With MACE-MPA-0+D3(BJ) (machine-learned potential), we obtain for In3GaTe4 (space group Cm) an average volume per atom of 33.8 Å3/atom.

With hybrid DFT (HSE06), we obtain for MgCd2Cu (space group Fmmm) an average volume per atom of 18.4 Å3/atom.

Calculations on Zr₄C₃O (space group Cmmm, no. 65) with hybrid DFT (HSE06) yield an average volume per atom of 12.7 Å3/atom.

With PET-MAD-S 1.6 (machine-learned potential), we obtain for LaSc₂Ga₂ (space group Fmmm, no. 69) an average volume per atom of 24.2 Å3/atom.

With MACE-MPA-0 (machine-learned potential), we obtain for La₃Pt₃InGaSn (space group Pm, no. 6) an average volume per atom of 23.5 Å3/atom.

With PET-OMat-S (machine-learned potential), we obtain for YAg2In (space group Fm-3m) an average volume per atom of 21.4 Å3/atom. When YAg2In (Fm-3m) is measured, the volume is 20.66 Å³/atom (diffraction).

With DFT (r2SCAN), we obtain for Fe₄Rh₅Cu (space group P4/mmm, no. 123) an average volume per atom of 13.3 Å3/atom.

With DFT (r2SCAN), we obtain for RuPdAs (space group F4̄3m, no. 216) an average volume per atom of 15.8 Å3/atom.

Calculations on LaAlO (space group P4/nmm, no. 129) with MACE-MPA-0 (machine-learned potential) yield an average volume per atom of 22.2 Å3/atom.

Calculations on Ga₃As₂Sb (space group P31m, no. 157) with PET-MAD-S 1.6 (machine-learned potential) yield an average volume per atom of 24.8 Å3/atom.

With DFT-PBEsol, we obtain for V2ZnHg3Ga2 (space group Fmmm) an average volume per atom of 16.4 Å3/atom.

With MACE-MPA-0 (machine-learned potential), we obtain for Ni₂PdSi₄ (space group Cm, no. 8) an average volume per atom of 14.0 Å3/atom.